DFT results

Experiment gives unstrained CsCl (Pm-3m) an electronic permittivity of 2.62 (square of refractive index).
Q: What does DFT-PBE give for α-CsCl in Pm-3m (+1.5% biaxial strain in the (111) plane)?
A: The lowest zone-center optical phonon frequency (negative if imaginary) is 65.28 cm⁻¹ and the mean high-frequency relative permittivity is 2.724.

Task: estimate the revTPSS result for tetragonal HfNbO4 in P-4m2, no. 115 (at a pressure of 3 GPa).
Answer: DOS near E_F (about ±0.2 eV) 0.660 states/eV per atom

Q: What does EAM (force field) give for FeCo3Pt2 in P3m1 (remark: without LO-TO splitting)?
A: The highest phonon wavenumber at q = 0 (without LO–TO splitting) is 310 cm⁻¹.

Q: What does r2SCAN+rVV10 give for monoclinic CrBr2 in C2/m, no. 12 (remark: not the ground state; without LO-TO splitting)?
A: The highest phonon wavenumber at q = 0 (without LO–TO splitting) is 272 cm⁻¹.

Task: estimate the SevenNet-l3i5 (machine-learned potential) result for rhombohedral CoNi2SO6 in R3, no. 146 (remark: without LO-TO splitting).
Answer: highest phonon wavenumber at q = 0 (without LO–TO splitting) 819 cm⁻¹

Q: What does CHGNet 0.3.0 (machine-learned potential) give for tetragonal TaWCo6 in P4/mmm, no. 123 (+0.8% equibiaxial strain in (001))?
A: The mean atomic volume is 11.9 Å^3/atom.

Task: estimate the PET-MAD-S 1.6 (machine-learned potential) result for tetragonal Al5InN6 in P4/mmm, no. 123.
Answer: second-order elastic constant C44 232.1 GPa, Poisson's ratio (Voigt–Reuss–Hill average) 0.219, longitudinal sound velocity v_l (polycrystalline) 9.590 km s⁻¹, aggregate shear-wave velocity V_S 5.754 km s⁻¹ and Debye temperature from elastic wave velocities 905.9 K

Q: What does DFT-PBE give for tetragonal RbSn2PCl6 in P4/mmm, no. 123?
A: The DOS near E_F (about ±0.2 eV) is 1.445 states/eV per atom.

Q: What does DFT-PBE give for orthorhombic Mg2Zn2TeSe3 in Fmm2, no. 42?
A: The mean atomic volume is 26.8 Å^3/atom.

Experiment gives CdTe (F-43m) a longitudinal speed of sound of 3.08 km/s, a transverse speed of sound of 1.7 km/s (zincblende, 300 K) and a Debye temperature of 161 K (calorimetric, low-temperature heat capacity).
Q: What does MACE-MPA-0 (machine-learned potential) give for zinc-blende CdTe in F-43m?
A: The longitudinal sound velocity v_l (polycrystalline) is 3.000 km s⁻¹, the aggregate shear-wave velocity V_S is 1.477 km s⁻¹ and the Debye temperature from elastic wave velocities is 148.4 K.

Task: estimate the WC result for monoclinic Co2PtAl4 in Cm, no. 8.
Answer: magnetic moment 0.09 μB per atom

Task: estimate the PBE+D3(BJ) result for Y3InS3Se3 in R3m.
Answer: mean atomic volume 25.5 Å^3/atom

Measurements on ZrN (Fm-3m) at ambient pressure find a volume of 11.99 Å³/atom (diffraction).
Task: estimate the revPBE result for cubic ZrN in Fm-3m, no. 225 (at a pressure of 9 GPa).
Answer: mean atomic volume 11.9 Å^3/atom

Q: What does DFT-PBEsol give for orthorhombic AlSi2O6 in C222, no. 21 (-3% equibiaxial strain in (001))?
A: The DOS near E_F (about ±0.2 eV) is 0.676 states/eV per atom, the strain energy per atom is 7.121 meV atom⁻¹ and the direction-averaged in-plane stress σ_ip (positive for tension) is -2.328 GPa.

Task: estimate the revPBE result for rhombohedral KNbSe3 in R3m, no. 160 (remark: doubtful: the gap is so narrow that the bands may be inverted).
Answer: harmonic average of the effective mass of holes over crystal directions 0.556 m_e

Task: estimate the SevenNet-l3i5 (machine-learned potential) result for MgN2O6 in Pa-3.
Answer: mean atomic volume 12.6 Å^3/atom

Task: estimate the DFT-PBEsol result for trigonal Cd2STe in P3m1, no. 156.
Answer: compression modulus 48 GPa

Task: estimate the DFT (r2SCAN) result for tetragonal HfSn3O8 in P-42m, no. 111 (at a pressure of 6 GPa).
Answer: lattice parameter a 5.001 angstrom, c lattice constant 5.261 angstrom, density 8.364 g/cm3, mean distance to the closest neighbouring atom 2.010 angstrom, minimum first-shell coordination distance d_min of Hf 2.071 angstrom and longest Hf bond length in the first coordination shell 2.071 angstrom

Q: What does DFT-PBEsol give for tetragonal MoCSi in I4mm, no. 107 (-0.8% equibiaxial strain in (001))?
A: The strain perpendicular to the (001) plane is 0.482 %.

Q: What does PBE+D3(BJ) give for orthorhombic WMoSe4 in Pmma, no. 51 (+0.5% equibiaxial strain in (001)) (remark: without LO-TO splitting)?
A: The highest phonon wavenumber at q = 0 (without LO–TO splitting) is 338 cm⁻¹.

Task: estimate the DFT-PBE result for tetragonal SnCu in P4/mmm, no. 123.
Answer: density 7.928 g/cm3, mean distance to the closest neighbouring atom 2.929 angstrom, lattice parameter a 3.214 angstrom, c lattice constant 3.695 angstrom and average of the 12 shortest interatomic distances from the Sn site 3.024 angstrom

Task: estimate the DFT (LDA) result for monoclinic SnCd3Se2Te2 in Pm, no. 6 (at the lattice parameters of SnGe3Se2Te2).
Answer: DOS near E_F (about ±0.2 eV) 0.246 states/eV per atom

Task: estimate the DFT-PBE result for Hf2ZrN2 in R-3m (-2.4% biaxial strain in the (10-10) plane).
Answer: calculated energy gap 0.00 eV

Measurements on Ga0.75Al0.25As (alloy, F-43m) find a band gap of 1.81 eV (film, 300 K, direct, reflectivity).
Q: What does HSE06@PBE give for orthorhombic Ga3AlAs4 in Amm2, no. 38 ([001] axis strained uniaxially by -3%)?
A: The calculated energy gap is 1.03 eV.

Task: estimate the DFT-PBEsol result for tetragonal InGa2P3 in I-4m2, no. 119.
Answer: calculated energy gap 1.15 eV

Q: What does DFT (r2SCAN) give for Li2CuAs in Fm-3m (on the lattice of Li2CuSb)?
A: The DOS near E_F (about ±0.2 eV) is 0.296 states/eV per atom and the ⟨v_F⟩ is 5.054 10⁵ m/s.

Q: What does DFT-PBEsol give for Ni3Cu2Al5 in P4/mmm (+3% uniaxial strain along [110])?
A: The mean atomic volume is 12.4 Å^3/atom.

Q: What does rev-vdW-DF2 give for rock-salt TaC in Fm-3m?
A: The DOS near E_F (about ±0.2 eV) is 0.321 states/eV per atom and the ⟨v_F⟩ is 9.450 10⁵ m/s.

Task: estimate the DFT-PBEsol result for hexagonal WMoCo6 in P-6m2, no. 187 (at a pressure of 10 GPa).
Answer: mean atomic volume 10.8 Å^3/atom

Q: What does DFT-PBEsol give for orthorhombic CdZn2S2Se in Imm2, no. 44?
A: The electron effective mass is 0.12 m_e.

Task: estimate the DFT-PBEsol result for trigonal TaSi3C2Ge2 in P3m1, no. 156 (at a pressure of 12 GPa).
Answer: DOS near E_F (about ±0.2 eV) 0.382 states/eV per atom

Q: What does DFT-PBE give for orthorhombic SnSiO4 in Cmmm, no. 65?
A: The heat of formation is -1.93 eV/atom.